Simulation summary

PBE+U predicts that RbPdCrF6 in F-43m has an electronic permittivity of 3.15, a lowest optical vibration at Γ of 69 cm⁻¹ and a highest vibration at Γ, with the longitudinal shift of 552 cm⁻¹. DFT-r2SCAN predicts that orthorhombic VO2 in Pbcn has a largest atomic moment of 0.87 μB, a magnetisation of 0.40 T, a size of the spin polarisation at Fermi level of 100 % and a lead of parallel spins over the best other order of 11 meV per magnetic atom. r2SCAN+rVV10 gives Pb2HgCl6 in P-1 a magnetic moment of 0.00 μB per atom. DFT-r2SCAN gives hexagonal LaGaGe in P-6m2 (spin-paired calculation) a density of 6.67 g/cm³, a cohesive energy of 4.38 eV/atom and a states at Fermi level of 0.23 per eV per atom. PBEsol+U+V gives orthorhombic Li2FeF4 in Pbam a d share of the valence-band top by PBEsol+U+V of 93 %, a mean U by linear response of 6.26 eV and a mean V to the ligands by linear response of 1.11 eV. DFT-PBE gives rhombohedral Mn6Co7 in R-3m a volume of 12.0 Å³ per atom. DFT-PBE predicts that trigonal BaMgAsH in P31m has a density of 4.40 g/cm³, an energy above competing phases of -26 meV/atom and a cohesive energy of 2.97 eV/atom. DFT-HSE06 predicts that SnSeS in P3m1 has a calculated band gap of 1.67 eV. Experiment gives SnSeS (alloy, P-3m1) a band gap of 1.59 eV (nanostructure, diffuse reflectance). r2SCAN+rVV10 gives B2 CoGa a magnetic moment of 0.00 μB per atom. DFT-r2SCAN gives rhombohedral LuCoH6 in R-3m a calculated band gap of 1.59 eV. DFT-r2SCAN gives monoclinic NaB2AsO6 in C2/c a magnetic moment of 0.00 μB per atom. r2SCAN+rVV10 predicts that orthorhombic In2TeS in Pmmn has a formation energy of -0.54 eV per atom.